PET-OMAD-S (machine-learned potential) run on δ′-LiAl₃ (space group No. 221) finished: shear modulus (VRH average) = 41.89 GPa, polycrystalline Young's modulus (Hill) = 101.8 GPa, elastic modulus C11 = 113.9 GPa, elastic modulus C12 = 32.54 GPa, elastic modulus C44 = 42.73 GPa, highest Gamma-point phonon wavenumber of the calculated cell = 370.7 1/cm
HSE06@PBE run on GeSiC₂ (space group No. 115), +1% uniaxial strain along [001], other dimensions held finished: calculated direct gap Eg,dir = 2.677 eV
DFT-LDA run on Al₂BAs₃ (space group No. 119), -1% biaxial strain in the (110) plane finished: V/N = 19.0 Å³/atom
GGA-PBEsol run on CaGeN₂ (space group No. 166) finished: reciprocal of the direction-averaged inverse hole effective mass = 0.819 m0
rigid-ion Morse (force field) run on rock-salt BaO (space group Fm-3m) finished: V/N = 20.8 Å³/atom
PET-OMAD-S (machine-learned potential) run on Li4IBr3 (space group Pm-3m) finished: K0 = 28 GPa
r²SCAN run on yttrium hypocarbide (Y₂C) (space group No. 166), at 6 GPa finished: N(E) within ~0.2 eV of EF = 0.765 states/eV per atom, mean magnitude of the group velocity on the Fermi surface = 2.375 10⁵ m/s, direction-averaged Drude plasma frequency = 2.494 eV, basal-plane Drude plasma energy ħω_p = 2.780 eV, Drude plasma frequency for light polarized along c = 1.788 eV, directionally averaged resistivity–mean free path product = 19.74 10⁻¹⁶ Ω m²
r²SCAN run on AlSb (space group F-43m) finished: V/N = 29.4 Å³/atom; vs measured: volume 28.86 Å³/atom (diffraction)
r²SCAN run on Ag₃Ir (space group No. 221) (remark: doubtful: it includes the strain energy of another functional's geometry) finished: mixing enthalpy (reference states: Ir and Ag, both in space group Fm3̄m) = 416.3 meV/atom
GGA-PBEsol run on NaAlGe (space group No. 129) finished: V/N = 21.1 Å³/atom; vs measured: volume 21.46 Å³/atom (diffraction)
PBE+D3(BJ) run on BaCO3 (space group R3m), +1.5% uniaxial strain along [0001] (remark: doubtful) finished: reciprocal of the direction-averaged inverse hole effective mass = 2.553 m0
r²SCAN run on Ti₂VC₂N (space group No. 107) finished: ρλ perpendicular to the c-axis = 8.166 10⁻¹⁶ Ω m², product of resistivity and electron mean free path along the c direction = 13.99 10⁻¹⁶ Ω m², Poisson's ratio (Hill) = 0.206, polycrystalline longitudinal sound velocity = 10.32 km/s, shear sound speed (polycrystalline) = 6.277 km/s, Debye temperature derived from elastic moduli = 974.6 K